{"compound": "orthorhombic LiHS", "space_group": "No. 40", "method": "GW (G₀W₀@PBE)", "calculated band-gap energy [eV]": 5.77}
{"compound": "rhombohedral Ni₃Au₃Sn₂", "space_group": "No. 166", "system": "+1% isotropic strain within the (101̄0) plane", "method": "r2SCAN+rVV10", "calculated band-gap energy [eV]": 0.00}
{"compound": "monoclinic Bi₄SSe₃I₄", "space_group": "No. 6", "method": "PBE0", "calculated band-gap energy [eV]": 2.75}
{"compound": "hexagonal BN", "space_group": "No. 187", "system": "+3% biaxial (0001) strain at constant perpendicular cell length", "method": "HSE06@PBE", "calculated band-gap energy [eV]": 5.51, "expt.": "unstrained BN (P-6m2): optical gap = 6.04 eV (deep-UV cryogenic micro-photoluminescence of the exciton)"}
{"compound": "BeZnO2", "space_group": "P3m1", "system": "+1.5% biaxial strain in the (0001) plane", "method": "PBE0@PBE", "calculated band-gap energy [eV]": 4.75}
{"compound": "gamma-WO₃", "system": "+2% isotropic strain within the (001) plane", "method": "HSE06@PBE", "calculated band-gap energy [eV]": 2.87, "expt.": "WO3 (P21/c): band gap = 2.6 eV (n-type)"}
{"compound": "tetragonal ScHgC₂", "space_group": "No. 129", "method": "PW91", "calculated band-gap energy [eV]": 0.00}
{"compound": "alpha-Ga2O3", "space_group": "R-3c", "system": "at 1.5 GPa", "method": "revPBE", "calculated band-gap energy [eV]": 2.19, "expt.": "Ga2O3 (α, corundum, R-3c) at ambient pressure: band gap = 5.1 eV"}
{"compound": "tetragonal GeSb₂Te₄", "space_group": "No. 119", "system": "at a pressure of 1 GPa", "method": "PBE0", "calculated band-gap energy [eV]": 0.00}
{"compound": "rhombohedral ScAlO₃", "space_group": "No. 155", "method": "HSE", "calculated band-gap energy [eV]": 6.25}
{"compound": "ZrSnS3Se", "space_group": "P3m1", "method": "GW (G₀W₀@PBE)", "calculated band-gap energy [eV]": 1.06}
{"compound": "tetragonal Mg₂ZrTiO₆", "space_group": "No. 123", "method": "GGA-PBEsol", "calculated band-gap energy [eV]": 0.65}
{"compound": "orthorhombic Au₂TeO₃", "space_group": "No. 28", "method": "HSE06@PBE", "calculated band-gap energy [eV]": 1.53}
{"compound": "rhombohedral Mg₂Ni₃P", "space_group": "No. 166", "method": "DFT-LDA", "calculated band-gap energy [eV]": 0.00}
{"compound": "monoclinic HfSi₃O₈", "space_group": "No. 12", "method": "GGA-PBEsol", "calculated band-gap energy [eV]": 3.39}
{"compound": "trigonal HfSSe", "space_group": "No. 156", "method": "PBE0", "calculated band-gap energy [eV]": 1.92}
{"compound": "tetragonal Ba₄PbTi₅O₁₅", "space_group": "No. 123", "method": "r2SCAN+rVV10", "calculated band-gap energy [eV]": 2.20}
{"compound": "trigonal TiMoTe₄", "space_group": "No. 164", "method": "DFT-LDA", "calculated band-gap energy [eV]": 0.00}
{"compound": "NiAs-type MoN", "system": "+2.25% isotropic strain within the (0001) plane", "method": "GGA-PBE", "calculated band-gap energy [eV]": 0.00, "expt.": "unstrained MoN (phase not stated): band gap = 0 eV (a metal, no gap)"}
{"compound": "ScBi2AlO6", "space_group": "R3", "system": "+1% biaxial strain in the (0001) plane", "method": "SCAN", "calculated band-gap energy [eV]": 3.26}
{"compound": "zinc-blende ZnS", "space_group": "F-43m", "system": "+1% uniaxial strain along [111]", "method": "revPBE+D3(BJ)", "calculated band-gap energy [eV]": 2.27, "expt.": "unstrained ZnS (zincblende, F-43m): band gap = 3.8 eV (direct)"}
{"compound": "AlF3", "space_group": "Pm-3m", "system": "+1.5% biaxial strain in the (111) plane", "method": "HSE06@PBE", "calculated band-gap energy [eV]": 9.84, "expt.": "unstrained AlF3 (R-3c): band gap = 11.0 eV (approximate value)"}
{"compound": "triclinic MgZn₃O₄", "space_group": "No. 1", "system": "Cm atomic arrangement with 42% mixed pairs", "method": "GGA-PBE", "calculated band-gap energy [eV]": 1.32, "expt.": "Mg0.25Zn0.75O (alloy, wurtzite, P63mc): band gap = 3.8 eV (film, 300 K, optical absorption)"}
{"compound": "tetragonal LaCrAsS", "space_group": "No. 129", "method": "SCAN", "calculated band-gap energy [eV]": 0.00}